formula, space group, theory, mean atomic volume [Å^3/atom], observed
YCoGa4, Pmma, r2SCAN meta-GGA, 17, -
RbLuTeS, "R3m, #160", r2SCAN+rVV10, 30, -
SrLaMo2O6, "Imm2, #44", r2SCAN meta-GGA, 13, -
KBa2GdTe4, "I4/mmm, #139", r2SCAN+rVV10, 39, -
LuCd2TaO6, "P2_1/c, #14", HSE06 hybrid DFT, 13, -
NaSnF3 (sodium trifluorostannate), "R3c, #161", rev-vdW-DF2, 17, -
Li2PtIn, "F-43m, #216", r2SCAN meta-GGA, 16, -
Sb2S3 (antimony trisulfide), "P2_1/m, #11", r2SCAN+rVV10, 27, Sb2S3 (Pnma): volume = 24.37 Å³/atom (diffraction)
YZrTaO6, "C2/c, #15", r2SCAN meta-GGA, 13, -
Ag3TaSe4, "I-42m, #121", GGA-PBE, 27, -
perovskite sodium antimonate, "Pnma, #62", GGA-PBE, 12, volume = 11.21 Å³/atom (diffraction)
NaScSe2, "R-3m, #166", r2SCAN meta-GGA, 23, -
La2Cu2O5, "C2/c, #15", r2SCAN+rVV10, 13, La2Cu2O5 (Pbam): volume = 12.53 Å³/atom (diffraction)
SrIr2Sn2, "P4/nmm, #129", r2SCAN meta-GGA, 22, -
NiPtO2(OH)2, Fdd2, r2SCAN+U, 8, -
AuCl (gold(I) chloride), "Ibam, #72", r2SCAN meta-GGA, 27, -